Calculated properties

chalcopyrite CuAlSe2 by r2SCAN+rVV10 -> theoretical maximum gap around the Fermi energy 1.482 eV, theoretical energy gap between occupied and unoccupied states 1.482 eV [measured: band gap 2.67 eV (295 K)]
Zn2SSe (R3m, No. 160), Al_Zn (next to 3 S and 1 Se), 1 in 14 by GGA-PBEsol -> theoretical maximum gap around the Fermi energy 1.351 eV, theoretical energy gap between occupied and unoccupied states 0.000 eV
TlInS2-II, V_Tl^0, 28-atom cell by optB86b-vdW -> theoretical maximum gap around the Fermi energy 0.707 eV, theoretical energy gap between occupied and unoccupied states 0.000 eV [measured: undoped TlInS2 (layered, C2/c): band gap 2.28 eV (fundamental absorption edge)]
PbTiO3 (Pmm2, No. 25), under +0.75% of biaxial strain in the (100) plane by GGA-PBEsol -> theoretical maximum gap around the Fermi energy 1.686 eV, theoretical energy gap between occupied and unoccupied states 1.686 eV
Zn2GaAl3O8 (Cm, No. 8) by LDA -> theoretical maximum gap around the Fermi energy 2.469 eV, theoretical energy gap between occupied and unoccupied states 2.469 eV
Cs2AgInBr3Cl3 (Fmm2, No. 42), In_i^0, 30-atom cell by GGA-PBEsol (remark: doubtful) -> theoretical maximum gap around the Fermi energy 0.236 eV
In2GaAlS6 (R3) by PBE0 (remark: doubtful) -> theoretical maximum gap around the Fermi energy 2.889 eV, theoretical energy gap between occupied and unoccupied states 2.889 eV
Ag5PS4Cl2 (Amm2, No. 38), Br_S (4-fold site), 1 in 12 by GGA-PBE -> theoretical maximum gap around the Fermi energy 0.699 eV, theoretical energy gap between occupied and unoccupied states 0.202 eV [measured: undoped Ag5PS4Cl2 (Amm2): optical gap 2.71 eV (at room temperature, by diffuse reflectance)]